First-principles data

- EuZn<sub>2</sub>Ge<sub>2</sub> (P4/nmm), +1.5% biaxial strain parallel to (110): PET-OMat-S (machine-learned potential) mean atomic volume 20.5 A^3/atom
- β-tin silicon: DFT-LDA mean atomic volume 14.9 A^3/atom [experiment: Si (Fd-3m): volume = 20.02 Å³/atom (diffraction)]
- NaCl-type sodium bromide, -1.2% biaxial strain parallel to (001): r²SCAN+rVV10 mean atomic volume 24.8 A^3/atom [experiment: unstrained NaBr (Fm-3m): volume = 26.64 Å³/atom (diffraction)]
- HfSnO4 (P21/m): DFT (PBE) mean atomic volume 11.9 A^3/atom
- Pb<sub>3</sub>Ti<sub>2</sub>SiO<sub>9</sub> (P4/mmm): DFT (PBEsol) mean atomic volume 11.5 A^3/atom
- LuLaRu6Ge4 (P6/mmm), at 3 GPa: PET-OMat-S (machine-learned potential) mean atomic volume 17.0 A^3/atom
- Al<sub>3</sub>In (Pm-3m): MACE-MPA-0 (machine-learned potential) mean atomic volume 18.8 A^3/atom
- HfZrO4 (Pc), at 12 GPa: DFT (PBEsol) mean atomic volume 10.7 A^3/atom
- tungsten mononitride (P6<sub>3</sub>/mmc): DFT (PBE) mean atomic volume 10.3 A^3/atom [experiment: WN (P-6m2): volume = 10.23 Å³/atom (diffraction)]
- Sr<sub>2</sub>HfZrO<sub>6</sub> (Pmm2): MACE-MPA-0 (machine-learned potential) mean atomic volume 14.6 A^3/atom
- Ge3C (P3m1): AM05 mean atomic volume 17.3 A^3/atom
- MgGe<sub>2</sub>HfO<sub>5</sub> (P3m1), at p = 0.5 GPa: r²SCAN+rVV10 mean atomic volume 14.7 A^3/atom